Calculated properties

Ni2AuSn4 in R-3m, +2.4% biaxial strain in the (11-20) plane
functional: PET-MAD-S 1.6 (machine-learned potential)
V/N: 20.2 Å³ per atom

Mo12Co3Ir in Fm-3
functional: PBEsol
V/N: 14.4 Å³ per atom

C2H6O6 in P21/c, at 1.5 GPa
functional: PET-MAD-S 1.6+D3(BJ) (machine-learned potential)
V/N: 7.6 Å³ per atom
experimental value: C2H6O6 (P21/c) at ambient pressure: volume 9.11 Å³/atom (295 K, diffraction)

TiTcPtAl in F-43m
functional: r2SCAN
V/N: 14.4 Å³ per atom